Calculated properties

## CrFeNi<sub>2</sub>P<sub>2</sub> [#189], +3% biaxial strain parallel to (0001), zero out-of-plane strain
DFT-PBE results
remark: doubtful
E<sub>strained</sub> − E<sub>unstrained</sub>: 18.86 meV atom⁻¹

## MgTiO<sub>3</sub> (magnesium titanium trioxide) [#148], lattice fixed to that of CdTiO<sub>3</sub>
DFT-PBEsol results
average distance from each atom to its closest neighbor: 1.948 Å
avg. NN distance at the Mg site (6 neighbors): 2.238 Å

## K<sub>2</sub>MgFeF<sub>6</sub> [#12]
DFT-PBEsol results
max. atomic spin moment m<sub>s</sub>: 3.547 Bohr magnetons

## Cd<sub>2</sub>SSe [#123], initialized in orthorhombic Pmm2
revPBE results
remark: doubtful
density of electronic states g(E) within roughly 0.2 eV on either side of the Fermi level: 0.084 states/eV per atom

## MgZn<sub>4</sub>O<sub>5</sub> [#119], uniaxial strain ε = -0.75% along [001]
r2SCAN+D4 results
calculated min. direct gap: 1.557 eV
lab value: Zn0.8Mg0.2O (alloy, Fm-3m): smallest direct gap = 4.73 eV (film, abstract says band gap)

## CoInNi [#156]
DFT-PBEsol results
magnetic moment: 0.00 Bohr magnetons per atom

## Hf<sub>3</sub>Ti<sub>5</sub>N<sub>8</sub> [#47]
PET-OMAD-S (machine-learned potential) results
wavenumber of the lowest-lying optical phonon at the Brillouin zone centre (negative if imaginary): 112.0 cm^-1

## In<sub>2</sub>GaP<sub>3</sub> [#44], -2.4% axial strain along [001] at fixed cross-section
PET-OMat-S (machine-learned potential) results
remark: without LO-TO splitting
highest phonon wavenumber at q = 0 (without LO–TO splitting): 360 cm^-1

## Ge<sub>6</sub>Si<sub>5</sub>C [#156], P = 10 GPa
GFN1-xTB (tight binding) results
cell volume per atom: 19.3 Å^3/atom

## InGaAlN<sub>3</sub> [#8]
PET-OMAD-S (machine-learned potential) results
wavenumber of the lowest-lying optical phonon at the Brillouin zone centre (negative if imaginary): 85.82 cm^-1

## GdRh<sub>2</sub>Pt<sub>2</sub> [#70]
PBE+U results
cell length a: 5.162 Å
b: 10.34 Å
lattice parameter c: 14.45 Å

## TaNbN2 [Imm2]
PET-MAD-S 1.6 (machine-learned potential) results
B<sub>0</sub>: 291 GPa